Simulation summary

La2NBi (space group P4/nmm) by r2SCAN => unit-cell edge length a 4.828 Å, unit-cell parameter c 9.550 Å, ρ_calc 7.471 g/cm3, average nearest-neighbor distance ⟨dNN⟩ 2.629 Å [measured: a = 4.806, c = 9.483 Å]